DFT results

With r2SCAN+rVV10, we obtain for MgGeZn2O4 [Pmm2] (in the MgSnZn2O4 lattice) (remark: without LO-TO splitting) a maximum zone-center phonon frequency (no LO-TO splitting) of 590 cm-1. Calculations on vanadium aluminum carbide (V2AlC) [R3m] with r²SCAN yield a bulk resistivity at room temperature of 19.3 uOhm cm. Experiment gives V2AlC (MAX phase) a resistivity of 25 μΩ cm (300 K, residual resistivity ratio 7.1). Calculations on FeNi4 [Immm] (+3% biaxial strain in the (100) plane) with EAM (force field) yield a lowest zone-center optical phonon frequency (negative if imaginary) of 89.29 cm-1. Calculations on LiO [P-62m] (+3% uniaxial strain along [1-100]) with PBEsol0 yield a calculated smallest valence-to-conduction band gap at the same k-point of 5.759 eV. Measurements on unstrained LiO (P63/mmc) find an optical gap of 3.0 eV (powder, 295 K, UV/Vis diffuse reflectance). Calculations on NaScSe2 [R-3m] with mBEEF yield an E_f of -1.76 eV per atom. Calculations on CoPd3 [P4/mmm] (-2% isotropic strain within the (001) plane) with r²SCAN yield a lowest zone-center optical phonon frequency (negative if imaginary) of 96.73 cm-1. With PET-MAD-S 1.6 (machine-learned potential), we obtain for Nb3MoRu2 [Cmmm] (-1.5% biaxial strain in the (001) plane) a lowest zone-center optical phonon frequency (negative if imaginary) of 116.3 cm-1. With GGA-PBEsol, we obtain for ordered Al0.5Sc0.5N [C2/m] (-3% isotropic strain within the (100) plane) a lowest zone-center optical phonon frequency (negative if imaginary) of 200.5 cm-1.